Calculated properties

| Formula | Symmetry | Theory | Volume [Å³ per atom] | experiment |
|---|---|---|---|---|
| La<sub>5</sub>NO<sub>2</sub>Se<sub>4</sub> | C2/m, #12 | r2SCAN meta-GGA | 23.9 | - |
| MgNiO<sub>3</sub> | R-3, #148 | r2SCAN meta-GGA | 9.3 | - |
| Mg2Al3GaS4Se4 | P1 | DFT (PBEsol) | 23.4 | - |
| RbAuS<sub>2</sub> | P4/mbm, #127 | r2SCAN meta-GGA | 26.8 | - |
| AlN | P4<sub>2</sub>/mnm, #136 | r2SCAN meta-GGA | 10.8 | AlN (P63mc): volume = 10.43 Å³/atom (diffraction) |
| rock salt NpSe | - | MACE-MPA-0 (machine-learned potential) | 24.3 | - |
| Ga<sub>5</sub>As<sub>2</sub>Sb<sub>3</sub> | Cm, #8 | SevenNet-0 (machine-learned potential) | 27.3 | - |
| Lu<sub>2</sub>Si<sub>2</sub>O<sub>7</sub> | C2/m, #12 | r2SCAN meta-GGA | 12.6 | volume = 12.51 Å³/atom (293 K, diffraction) |